With HSE06, we obtain for SnSe in Fmm2 (at 2 GPa) a calculated band gap of 0.0 eV. In the lab, SnSe (Pnma) at ambient pressure shows a band gap of 0.86 eV (300 K, indirect).
With HSE06, we obtain for YScCuAg in F-43m, #216 a calculated band gap of 0.0 eV.
With r2SCANh, we obtain for rocksalt SrTe a calculated band gap of 2.6 eV. Measurements on it find a smallest direct gap of 3.6 eV (optical spectroscopy).
Calculations on TlYS<sub>2</sub> in R3m, #160 (using the CsYS<sub>2</sub> cell parameters) with OFR2 yield a calculated band gap of 1.6 eV.
With evGW@r2SCAN, we obtain for NOF in P2<sub>1</sub>2<sub>1</sub>2<sub>1</sub>, #19 (at 4.5 gigapascals) (remark: doubtful: the cells may differ in a second way, such as a distortion that only some of them made, so their differences needn't come from the stated change) a calculated band gap of 6.8 eV.
With DD-r2SCANH, we obtain for Al<sub>2</sub>Te<sub>2</sub>BrI in Cm, #8 a calculated band gap of 3.6 eV.
Calculations on Rb2SnBrI3 in Immm (on the lattice of Cs2SnBrI3) with HSE06 yield a calculated band gap of 1.4 eV.
Calculations on Rb2AuBr in Cmcm with HSE06 yield a calculated band gap of 0.8 eV.
With GW (G0W0@HSE06), we obtain for ScAlF<sub>6</sub> in Fm-3m, #225 a calculated band gap of 12.3 eV.
With HSE06, we obtain for Zr4RuCu in Cmmm (-0.5% biaxial strain in the (100) plane) a calculated band gap of 0.0 eV.
Calculations on Hf2Au3Ag in P4mm with r2SCAN yield a calculated band gap of 0.0 eV.
With rev-vdW-DF2, we obtain for Nb2TaRh in P4/mmm a calculated band gap of 0.0 eV.
Calculations on In<sub>3</sub>Ga<sub>5</sub>P<sub>2</sub>As<sub>6</sub> in R3m, #160 (at 3 gigapascals) with LDA (remark: doubtful: the gap is so narrow that the bands may be crossed or inverted) yield a calculated band gap of 0.1 eV.
Calculations on InAl<sub>3</sub>P<sub>2</sub>As<sub>2</sub> in P-4m2, #115 with HSE06 yield a calculated band gap of 2.0 eV.
Calculations on LiYSSe in R3m, #160 with DD-r2SCANH yield a calculated band gap of 2.9 eV.
With MS2, we obtain for VNb2 in I4/mmm a calculated band gap of 0.0 eV.
Calculations on InS in Pnnm, #58 ((010)-plane biaxial strain: -4.5%) with HSE06 (remark: doubtful: the result may owe much to the strain of another method's geometry) yield a calculated band gap of 1.5 eV. When unstrained InS (β, orthorhombic, Pnnm) is measured, the band gap is 2.07 eV (indirect).
Calculations on TiTaGe in I4/mmm, #139 with WC yield a calculated band gap of 0.0 eV.
Calculations on Mg<sub>2</sub>Pd in I4/mmm, #139 with r2SCAN+SOC yield a calculated band gap of 0.0 eV.
With HSE06, we obtain for RaSnCl<sub>6</sub> in R-3, #148 a calculated band gap of 4.0 eV.
Calculations on MgSc<sub>2</sub>Ti in P4/mmm, #123 with SCAN yield a calculated band gap of 0.0 eV.
With PBEsol, we obtain for Zr<sub>3</sub>TiN<sub>4</sub>O<sub>2</sub> in Cm, #8 a calculated band gap of 1.2 eV.
With PBEsol, we obtain for Ca<sub>2</sub>TeO in P4/mmm, #123 a calculated band gap of 1.4 eV.
With evGW0@PBEsol, we obtain for 3R-CuGaO<sub>2</sub> ((10-10) biaxial strain, ε<sub>∥</sub> = +1%, ε<sub>⊥</sub> = 0) a calculated band gap of 2.2 eV. In experiments on unstrained CuGaO2 (R-3m), the band gap is 2.55 eV (powder, optical absorption).
Calculations on LiSrCuF6 in P312 (+0.75% uniaxial strain along [1-100]) with PBEsol yield a calculated band gap of 1.1 eV.
With HSE06, we obtain for BaPbF<sub>6</sub> in R-3m, #166 (using the BaMoF<sub>6</sub> cell parameters) a calculated band gap of 5.5 eV.
With HSE06, we obtain for Mo<sub>3</sub>C<sub>2</sub> in R-3c, #167 a calculated band gap of 0.0 eV. In experiments on Mo3C2 (complex hexagonal, P63/mmc), the band gap is 0 eV (a metal, no gap).
Calculations on SnSi5C6 in P3m1 with r2SCAN yield a calculated band gap of 1.1 eV.
With HSE06, we obtain for Ga2AsSb in Pmn21 a calculated band gap of 0.7 eV. Experimentally, GaAs0.5Sb0.5 (alloy, F-43m) has a band gap of 0.81 eV.
With HISS, we obtain for Nb2GaB in Cm a calculated band gap of 0.0 eV.
Calculations on CrP<sub>2</sub> in P-6m2, #187 with PBEsol yield a calculated band gap of 0.0 eV.
Calculations on HfTiSi in P4/nmm, #129 (+2.4% [110] uniaxial strain) with HSE06 yield a calculated band gap of 0.0 eV.